Computed values

PBEsol run on CuScTe2 (P3m1) finished: calculated direct gap Eg,dir = 0.720 eV
r²SCAN run on anti-CdCl2-type Cs2O (R-3m), -2.25% biaxial strain parallel to (0001) finished: calculated direct gap Eg,dir = 1.851 eV [experimental value: unstrained Cs2O (R-3m): smallest direct gap = 2.2 eV (powder, 4.2 K, optical absorption)]
GW (G0W0 from PBE) run on ordered In0.5Al0.5P0.5As0.5 (Pmm2) finished: calculated direct gap Eg,dir = 1.824 eV
PBEsol run on Li5F3Cl2 (R-3m) finished: calculated direct gap Eg,dir = 4.588 eV
HSE06 run on wurtzite InAs (P63mc) finished: calculated direct gap Eg,dir = 0.232 eV [experimental value: InAs (wurtzite, P63mc): band gap = 0.44 eV (nanostructure, 300 K, polarized photocurrent spectroscopy)]
HSE06 run on Bi2Te2S (R-3m), +1.2% biaxial strain parallel to (0001) finished: calculated direct gap Eg,dir = 0.351 eV [experimental value: unstrained Bi2Te2S (R-3m): band gap = 0.22 eV (polycrystal, from the Seebeck coefficient against temperature)]
HSE06@PBE run on KLaZr2O6 (Pmm2), at 8 GPa finished: calculated direct gap Eg,dir = 5.288 eV
HSE06@PBE run on Ba3GeS4 (Pm-3m) (remark: doubtful: the k-mesh, or the interpolation on it, may be too coarse) finished: calculated direct gap Eg,dir = 1.936 eV